Calculations on monoclinic PdAu₂F₅ [C2/m] (ε_[100] = +1%, uniaxial) with r2SCAN+D3(BJ) (remark: doubtful) yield a unit-cell parameter b of 10.29 angstrom, a shortest bond length from Au to its first coordination sphere of 2.084 angstrom and a largest Au–ligand distance in the first coordination shell of 2.084 angstrom. Calculations on monoclinic PdPtBi₂O₈ [P2/m] ((100)-plane biaxial strain: -0.5%) with PBEsol yield a unit-cell parameter b of 6.636 angstrom and a c-axis length of 4.819 angstrom. With HSE06+D3, we obtain for monoclinic C₈H₁₈As₂O₄ [C2/m] a unit-cell parameter b of 6.926 angstrom, a c-axis length of 8.079 angstrom, a ρ of 1.592 g/cm3, a mean nearest-neighbor separation of 1.146 angstrom, a lattice angle β of the conventional cell of 110.6 deg and a shortest bond length from As to its first coordination sphere of 1.516 angstrom. With PBEsol, we obtain for orthorhombic trinickel aluminide [Cmmm] (remark: doubtful) a unit-cell parameter b of 6.375 angstrom. Calculations on C13H11Br2N2Sb [Cm] with r²SCAN yield a unit-cell parameter b of 16.59 angstrom, a ρ of 2.090 g/cm3, a mean nearest-neighbor separation of 1.291 angstrom, a lattice angle β of the conventional cell of 97.50 deg, a shortest bond length from N to its first coordination sphere of 1.327 angstrom and a largest N–ligand distance in the first coordination shell of 1.354 angstrom. In the lab, it shows a = 7.781, b = 16.546, c = 5.573 Å (single crystal, 120 K, single-crystal X-ray diffraction, on the paper's own axes). Calculations on monoclinic B₂ClBr₅ [Pm] with HSE06+D3 (remark: doubtful: two programs disagree under rev-vdW-DF2) yield a unit-cell parameter b of 7.196 angstrom. Calculations on monoclinic C₄H₃N₃ [Pc] (ε_[001] = +4.5%, uniaxial) with HSE06+D3 (remark: doubtful: two programs disagree under rVV10) yield a unit-cell parameter b of 3.782 angstrom. Experiment gives C4H3N3 (Pc) a = 5.723, b = 3.696, c = 10.244 Å (158 K, on the paper's own axes). Calculations on orthorhombic rubidium germanium trichloride [Pmn2₁] with HSE06 (remark: doubtful: two programs disagree under PBEsol) yield a unit-cell parameter b of 9.708 angstrom.